DFT results

tetragonal Nb<sub>4</sub>N<sub>3</sub> / PBEsol / volume: 11.7 A^3/atom
ZnMg<sub>5</sub> (P-6m2) / PET-MAD-S 1.6 (machine-learned potential) / volume: 21.2 A^3/atom
In<sub>3</sub>S<sub>2</sub> (C2/m) / HSE06 / volume: 24.9 A^3/atom
Ga<sub>2</sub>Au<sub>2</sub>ScCa (P-3m1) / r2SCAN+SOC / volume: 20.0 A^3/atom
Ru4Al3In9 (P1), +2.4% biaxial strain in the (001) plane / r2SCAN+D3(BJ)-ATM / volume: 21.4 A^3/atom
Ag<sub>2</sub>NiY<sub>3</sub> (P4/mmm) / PBEsol / volume: 21.5 A^3/atom
TiScN<sub>2</sub> (R-3m) / HSE06 / volume: 10.2 A^3/atom
AgCd2AlS4 (I-42m) / PBEsol / volume: 22.6 A^3/atom
Nb<sub>4</sub>AsP<sub>3</sub> (Pmm2), -1.5% isotropic strain within the (001) plane / r2SCAN / volume: 16.1 A^3/atom
MoTaNb<sub>2</sub> (C2/m) / PET-MAD-S 1.6 (machine-learned potential) / volume: 17.5 A^3/atom
MnP-type palladium monosilicide (Pnma), -1.2% uniaxial strain parallel to [001] / PET-OMat-S (machine-learned potential) / volume: 15.0 A^3/atom [measured: unstrained PdSi (Pnma): volume = 14.65 Å³/atom (diffraction)]
PtHf<sub>2</sub>S<sub>3</sub>Se<sub>3</sub> (P3m1) / vdW-DF3-opt2 / volume: 22.1 A^3/atom
AlIn<sub>3</sub>Sb<sub>2</sub>Bi<sub>2</sub> (Fmm2) / PBEsol / volume: 34.7 A^3/atom
ZnRuLaB<sub>2</sub> (I-4m2) / PET-OMat-S (machine-learned potential) / volume: 15.1 A^3/atom
Ti<sub>5</sub>ZrO<sub>3</sub> (P31m) / r2SCAN / volume: 12.8 A^3/atom
Ni<sub>8</sub>PdCo<sub>3</sub> (C2/m) / PET-OMat-S (machine-learned potential) / volume: 11.2 A^3/atom